Crystal	Symmetry	Method	HSE06-calculated refractive-index anisotropy Δn	Refractive index from the HSE06 hybrid functional	experimental value
rock-salt LiCl	Fm-3m, No. 225	HSE06, on the structure from r2SCAN+rVV10, of the electrons alone, at long wavelengths	0.000	1.690	refractive index 1.662 (at 589.3 nm, immersion method)
ordered CsBr0.5Cl2.5	P2/m, No. 10	HSE06, on the structure from r2SCAN+rVV10, of the electrons alone, at long wavelengths	0.632	1.814	-
MgTa2B4O12	P-1, No. 2	HSE06, on the structure from r2SCAN, of the electrons alone, at long wavelengths	0.211	1.824	-
PbMgC2O6	R-3, No. 148	HSE06, on the structure from r2SCAN, of the electrons alone, at long wavelengths	0.214	1.778	-